{"formula": "As2CdO6", "sg": "#162", "case": "(11-20) face, 7.3 Å thick", "xc": "PBEsol", "computed minimum direct energy gap [eV]": 1.618}
{"formula": "AlGaN3Sc", "sg": "#107", "case": "(110) face, 6.5 Å thick", "xc": "PBEsol", "computed minimum direct energy gap [eV]": 1.487}
{"formula": "Ga2TeSe", "sg": "P3m1", "case": "sheet, 3 layers", "xc": "PBE0@PBE", "computed minimum direct energy gap [eV]": 1.792, "measured": "GaTe0.5Se0.5 (alloy, monoclinic, C2/m): band gap = 1.8 eV (nanostructure, photoluminescence)"}
{"formula": "HO2Sc", "sg": "#36", "xc": "HSEsol", "computed minimum direct energy gap [eV]": 6.222}
{"formula": "Cd2SSe", "sg": "#156", "xc": "PBEsol", "computed minimum direct energy gap [eV]": 0.521}
{"formula": "InS", "sg": "#187", "xc": "LDA", "computed minimum direct energy gap [eV]": 0.478, "measured": "InS (Pnnm): smallest direct gap = 2.44 eV (single crystal, 300 K, optical measurements)"}
{"formula": "Na2S", "sg": "Fm-3m", "case": "(110) surface, 11.3 Å film", "xc": "HSE06@PBE", "computed minimum direct energy gap [eV]": 3.408}
{"formula": "MgO", "case": "(001) face, 10.5 Å thick", "xc": "HSE06@PBE", "computed minimum direct energy gap [eV]": 5.205, "measured": "bulk MgO (magnesia, Fm-3m): band gap = 7.8 eV"}
{"formula": "alpha-F2Pb", "case": "(010) face, 5.8 Å thick", "xc": "PBE0@PBE", "computed minimum direct energy gap [eV]": 6.462, "measured": "bulk F2Pb (Fm-3m): band gap = 5.84 eV (298 K, reflectance)"}
{"formula": "wurtzite AsGa", "case": "(11-20) face, 4.0 Å thick", "xc": "PBEsol", "computed minimum direct energy gap [eV]": 1.724, "measured": "bulk AsGa (F-43m): band gap = 1.42 eV (300 K, bulk)"}
{"formula": "Mg3ZnCd2Te6", "sg": "Cm", "xc": "HSE06@PBE", "computed minimum direct energy gap [eV]": 2.086}
{"formula": "HfO4Ti", "case": "(100) slab, ≈8 Å thick, O → Se substitution at the outermost O sites", "xc": "PBEsol", "computed minimum direct energy gap [eV]": 2.602}
{"formula": "SSeSn", "sg": "#156", "xc": "HSE06@PBE", "computed minimum direct energy gap [eV]": 1.551}
{"formula": "Bi4SSb2Te8", "sg": "#12", "case": "2D sheet, 1 ML", "xc": "HSE06", "computed minimum direct energy gap [eV]": 1.458}
{"formula": "AlGaInP3", "sg": "#44", "case": "(010) face, 8.0 Å thick", "xc": "PBEsol", "computed minimum direct energy gap [eV]": 1.520}
{"formula": "Cd2HgS2Se", "sg": "P3m1", "case": "(11-20) surface, 8.5 Å film", "xc": "HSE06@PBE", "computed minimum direct energy gap [eV]": 1.963}
{"formula": "MoS4W", "sg": "#8", "case": "2D sheet, 1 ML", "xc": "PBE0@PBE", "computed minimum direct energy gap [eV]": 3.025, "measured": "bulk MoS4W (alloy, P63/mmc): smallest direct gap = 1.85 eV (photoluminescence)"}
{"formula": "AlGaIn2N4", "sg": "#156", "case": "(11-20) face, 5.1 Å thick", "xc": "HSE06@PBE", "computed minimum direct energy gap [eV]": 1.568}
{"formula": "rhombohedral Bi2Se3", "sg": "R-3m", "case": "sheet, 2 layers", "xc": "PBE+D3", "computed minimum direct energy gap [eV]": 0.538, "measured": "Bi2Se3 (tetradymite-type layered, R-3m): optical gap = 0.82 eV (few layers, film, 2 layers, optical absorption)"}
{"formula": "Br2Pb", "sg": "#64", "xc": "rev-vdW-DF2", "remark": "doubtful: a label or description may not fit the structure that was computed", "computed minimum direct energy gap [eV]": 2.465, "measured": "Br2Pb (Pnma): band gap = 4.1 eV (8 K, two-photon excitation spectroscopy)"}
{"formula": "BLiSe2", "sg": "#156", "xc": "PBE", "remark": "doubtful: the gap is so narrow that the bands may be crossed or inverted", "computed minimum direct energy gap [eV]": 0.088}
{"formula": "SeTeW", "sg": "#58", "case": "2D sheet, 1 ML", "xc": "GLLB-SC", "computed minimum direct energy gap [eV]": 1.884}
{"formula": "Ge4SSeTe2", "sg": "Cm", "xc": "HSE06@PBE", "computed minimum direct energy gap [eV]": 0.685}
{"formula": "AsIn2P", "sg": "#156", "case": "(11-20) face, 10.7 Å thick", "xc": "PBE", "computed minimum direct energy gap [eV]": 0.964}